First-principles data

| Crystal | Space group | System | Theory | Remark | Result | experimental value |
|---|---|---|---|---|---|---|
| trigonal Ge2Sn3S4Se6 | P3m1 | - | HSE06+D3(BJ) | - | formation enthalpy -0.38 eV atom⁻¹ | - |
| tetragonal SnSi6C | P-42m | +2.4% biaxial strain in the (001) plane | MACE-MPA-0 (machine-learned potential) | - | strain energy 6.385 meV per atom; half-trace of the in-plane stress tensor (compression negative) 2.277 GPa | - |
| Al5P3As2 | Cm | - | PBEsol | - | formation enthalpy -0.52 eV atom⁻¹ | - |
| monoclinic ordered InSb0.75P0.25 | Cm | - | PET-MAD-S 1.6 (machine-learned potential) | without LO-TO splitting | highest phonon wavenumber at q = 0 (without LO–TO splitting) 281 cm^-1 | - |
| rhombohedral Ba3W2O9 | R-3m | - | r2SCAN | - | volume 14.2 Å3/atom | Ba3W2O9 (R-3c): volume = 14.80 Å³/atom (diffraction) |
| hexagonal TaRhCo | P63/mmc | - | HSE06 | - | wavenumber of the lowest-lying optical phonon at the Brillouin zone centre (negative if imaginary) 73.02 cm^-1 | - |
| Cu2Al2SeS3 | C2 | - | r2SCAN | - | volume 19.1 Å3/atom | - |
| trigonal ScAgSe2 | P3m1 | - | PET-OMat-S (machine-learned potential) | - | Voigt–Reuss–Hill shear modulus 17.26 GPa; E_Hill 47.13 GPa; elastic tensor component C11 83.82 GPa; elastic tensor component C12 38.56 GPa; elastic tensor component C13 47.27 GPa; elastic tensor component C33 92.94 GPa | - |
| Pd4SnBi | F-43m | - | PBEsol+DMFT | - | largest persistent d-electron local moment in the paramagnet 0.062 μB; instantaneous d-shell moment (maximum over sites) 0.679 μB; quasiparticle mass renormalisation 1.078 | - |
| monoclinic Sr4GeTeI2 | P2/m | -3% uniaxial strain along [100] | PBEsol | - | volume 36.6 Å3/atom | - |
| monoclinic PbCdSn2Se4 | P2/m | -0.8% biaxial strain in the (001) plane | PET-OMAD-S (machine-learned potential) | without LO-TO splitting | highest phonon wavenumber at q = 0 (without LO–TO splitting) 146 cm^-1 | - |
| triclinic Si3GeTe4I4 | P1 | - | PET-MAD-S 1.6+D3(BJ) (machine-learned potential) | - | Voigt–Reuss–Hill shear modulus 10.11 GPa; E_Hill 25.01 GPa; frequency of the highest optical mode at Γ in the computed cell 474.2 cm^-1; E_mix (ref. SiTeI and GeTeI, both C2/m) 0.541 meV per atom; Poisson's ratio νH in the Hill approximation 0.237 | - |
| tetragonal YFe2Ga2C | P4/mmm | - | PBEsol | - | wavenumber of the lowest-lying optical phonon at the Brillouin zone centre (negative if imaginary) 130.6 cm^-1 | - |
| AgMn2GaSe4 | I-42m | - | PBEsol+SOC | not the ground state | maximum spin magnetic moment on a single atom 4.282 μB; largest absolute orbital contribution to an atom's magnetic moment 0.011 μB | - |
| monoclinic GaPS2Se2 | C2 | - | TM | - | volume 23.6 Å3/atom | - |
| MoWTe4 | Pmm2 | - | rev-vdW-DF2 | - | frequency of the highest optical mode at Γ in the computed cell 275.5 cm^-1; E_mix (ref. MoTe2 and WTe2, both P-6m2) -4.350 meV per atom | - |
| orthorhombic Ga3Al2AsP4 | Imm2 | - | HSE06 | - | theoretical lowest direct bandgap 2.220 eV; direction-averaged hole mass mh (harmonic mean) 0.286 m0 | - |
| tetragonal CaMgLaAg | P4mm | - | HSE06 | - | elastic tensor component C33 50.52 GPa; elastic tensor component C44 22.06 GPa; Poisson's ratio νH in the Hill approximation 0.277; longitudinal sound velocity vl (polycrystalline) 3.598 km s⁻¹; polycrystalline transverse sound velocity 1.998 km s⁻¹; Debye temperature from elastic constants 214.7 K | - |
| AgCuZnGeS4 | I-4 | - | PET-MAD-S 1.6 (machine-learned potential) | - | formation enthalpy -0.53 eV atom⁻¹ | - |
| orthorhombic SiSSe | Cmmm | - | PET-MAD-S 1.6+D3(BJ) (machine-learned potential) | - | lattice thermal conductivity (κxx + κyy + κzz)/3 at 300 K 8.357 W/mK; average κL at 300 K (isotopically pure) 8.779 W/mK | - |
| Ta6NiPt3 | Amm2 | - | PET-OMat-S (machine-learned potential) | - | formation enthalpy -0.42 eV atom⁻¹ | - |
| Sb2O2Se | I4/mmm | - | MACE-MPA-0 (machine-learned potential) | - | elastic tensor component C11 134.4 GPa; elastic tensor component C12 86.78 GPa; elastic tensor component C13 43.63 GPa; elastic tensor component C33 126.9 GPa; elastic tensor component C44 -19.30 GPa | - |
| Zr4C2AsSe | P-6m2 | - | PBEsol | - | wavenumber of the lowest-lying optical phonon at the Brillouin zone centre (negative if imaginary) 104.5 cm^-1; phonon-induced electrical resistivity parallel to the basal plane at 300 K 23.98 μΩ-cm; c-axis resistivity due to electron-phonon scattering at 300 K 49.25 μΩ-cm; λ 0.322; electronic MFP λe (T = 300 K) 7.285 nm | - |
| WRuAl2 | Cmcm | - | PET-MAD-S 1.6 (machine-learned potential) | without LO-TO splitting | highest phonon wavenumber at q = 0 (without LO–TO splitting) 383 cm^-1 | - |